diamond (C)
functional: r2SCAN+D4
bulk modulus: 455 GPa
expt.: bulk modulus = 443 GPa (diamond, 298 K)

calcite CaCO3 [R-3c]
functional: vdW-DF3-opt2, Reuss's bound, as under hydrostatic pressure
bulk modulus: 78 GPa
expt.: bulk modulus = 74 GPa (calcite)

hcp Tm [P63/mmc]
functional: revPBE+D3
bulk modulus: 47 GPa
expt.: bulk modulus = 46.2 GPa (hcp)

orthorhombic CrOCl [Pmmn]
functional: optB88-vdW, Reuss's bound, as under hydrostatic pressure
bulk modulus: 31 GPa
expt.: bulk modulus = 29 GPa (orthorhombic FeOCl-type layered ambient phase, single crystal, single-crystal x-ray diffraction in diamond anvil cell)

rutile FeF2 [P42/mnm]
functional: PBE+D3
remark: D3 may have made this false
bulk modulus: 100 GPa
expt.: bulk modulus = 100 GPa (rutile, single crystal, 298 K, isothermal, high-pressure X-ray diffraction)

BiMn2O5 [Pbam]
functional: HSE06+D3, Reuss's bound, as under hydrostatic pressure
bulk modulus: 146 GPa
expt.: bulk modulus = 138 GPa (synchrotron powder XRD in diamond anvil cell)

gray As
functional: GGA-PBE
bulk modulus: 39 GPa
expt.: bulk modulus = 59 GPa

hexagonal WB₄ [P6₃/mmc]
functional: AM05
bulk modulus: 311 GPa
expt.: WB4 (hexagonal hP10, P63/mmc): bulk modulus = 262.5 GPa (single crystal, 295 K, single-crystal X-ray diffraction under pressure to 54 GPa)

corundum-type V₂O₃ [R3̄c]
functional: revPBE
bulk modulus: 195 GPa
expt.: bulk modulus = 167.82 GPa (α-Al2O3 type (trigonal), single crystal, 298 K, isothermal, Hill average, ultrasonic pulse)

spinel-type K₂Cd(CN)₄
functional: r2SCAN0
bulk modulus: 17 GPa

filled skutterudite LaFe₄Sb₁₂
functional: RPBE
bulk modulus: 80 GPa
expt.: bulk modulus = 88.9 GPa (polycrystal, experimental value quoted from Recknagel et al.)

ThO2 [Fm-3m]
functional: r2SCAN+rVV10
bulk modulus: 205 GPa
expt.: bulk modulus = 195.3 GPa

B2 TiCo [Pm-3m]
functional: r2SCAN, Reuss's bound at 300 K
bulk modulus: 156 GPa
expt.: bulk modulus = 154 GPa

cubic AuIn₂ [Fm3̄m]
functional: GGA-PBEsol
bulk modulus: 68 GPa

dolomite CaMg(CO₃)₂ [R3̄]
functional: r2SCAN0, Reuss's bound, as under hydrostatic pressure
bulk modulus: 98 GPa
expt.: bulk modulus = 94.9 GPa (dolomite, isotropic polycrystal average)

hcp Hf [P63/mmc]
functional: r²SCAN
bulk modulus: 111 GPa
expt.: bulk modulus = 109 GPa (hcp)